First-principles data

PET-OMat-S (machine-learned potential) gives Li3ReH6 (Fm-3m) a lowest optical phonon at the zone centre (negative if imaginary) of -417.6 cm⁻¹.

MS2 predicts that intermetallic SrCd₃Ga₂ (P6/mmm) has a density of states within about 0.2 eV of the Fermi level of 0.328 states/eV per atom.

PBEsol predicts that Hf2Cr (C2/m) has a mean distance from the Cr site to its 8 nearest neighbours of 2.745 Å.

PBEsol predicts that intermetallic NiAu (Pm3̄m) has a density of states within about 0.2 eV of the Fermi level of 1.289 states/eV per atom and a mean Fermi velocity of 2.458 10⁵ m/s.

Experimentally, NaVS2 (R3m) has a volume of 16.98 Å³/atom (diffraction). SevenNet-0 (machine-learned potential) predicts that P3-NaVS₂ (remark: not the ground state) has a volume of 18 Å³ per atom.

SevenNet-0 (machine-learned potential) predicts that intermetallic Au₃AgIn₃Sn₂ (C222₁) has a volume of 25 Å³ per atom.

LDA predicts that RuCuP (ruthenium copper phosphide) (F4̄3m) (fixed RuPtP cell) has a density of states within about 0.2 eV of the Fermi level of 0.526 states/eV per atom and a mean Fermi velocity of 5.884 10⁵ m/s.

vdW-DF3-opt2 predicts that intermetallic BaLa₄Y₄ (I4/mmm) has a volume of 35 Å³ per atom.

DD-PBE0+SOC gives RbK₂Cu₃As₂ (rubidium potassium copper arsenide) (R3̄m) a calculated smallest direct gap of 2.119 eV.

PBEsol gives Ru2FeAl (Fm-3m) (-0.8% biaxial strain in the (110) plane) (remark: not the ground state) an orbital moment of the most magnetic element of 0.075 μB, an energy relative to the unstrained cell of 2.624 meV/atom and a mean in-plane stress, positive in tension of -3.981 GPa.

PBEsol+SOC gives α-O (starting from the C2/c structure) (remark: doubtful: it includes the strain energy of another functional's geometry) an energy relative to the C2/m structure of -1.87 meV/atom.

r2SCAN gives Nb4Ru5Ag (C2/m) a formation energy of -0.1 eV per atom.

r2SCAN gives intermetallic ZrTa₃Ga₂ (Fmm2) a density of states within about 0.2 eV of the Fermi level of 0.483 states/eV per atom.

PBEsol gives Pt₂GeSn (Fdd2) a bulk modulus of 153 GPa.

optB88-vdW predicts that TaNi (Pm-3m) (on the lattice of TaCu) (remark: doubtful) has a mean Fermi velocity of 3.207 10⁵ m/s.

r2SCAN gives TiZnIn2 (P4/mmm) a density of states within about 0.2 eV of the Fermi level of 0.314 states/eV per atom, a mean Fermi velocity of 6.225 10⁵ m/s, a shear modulus (Hill average) of 55.07 GPa, a Young's modulus (Hill average) of 138.2 GPa, an elastic constant C11 of 170.9 GPa and an elastic constant C12 of 54.82 GPa.

SOGGA11 gives Cd₆S₂SeTe₃ (P3m1) (-0.8% biaxial strain parallel to (101̄0)) an energy relative to the unstrained cell of 1.259 meV/atom and a mean in-plane stress, positive in tension of -0.486 GPa.

CAM-B3LYP predicts that Zn₅SeTe₄ (I4̄m2) (remark: without LO-TO splitting) has a highest zone-center phonon frequency of 216 cm⁻¹.

HSE06 predicts that intermetallic YCu₂Al₃ (P6/mmm) (remark: doubtful: it includes the strain energy of another functional's geometry) has a formation energy of -0.5 eV per atom.

PBEsol predicts that CrWB₄ (chromium tungsten boride) (P6/mmm) has a net magnetic moment of 0.2 μB per atom.

r2SCAN gives PbSi₃ (lead silicide) (P4̄m2) a calculated band gap of 0.0 eV.

PET-MAD-S 1.6 (machine-learned potential) predicts that BeHgGe₂As₄ (I4̄2m) has a bulk modulus of 66 GPa.

MACE-MPA-0 (machine-learned potential) gives Sn₄Ge₂STe₅ (P3m1) a volume of 30 Å³ per atom.

HSE06 predicts that KNa₃I₄ (potassium sodium iodide) (Cmmm) has a calculated smallest direct gap of 4.561 eV.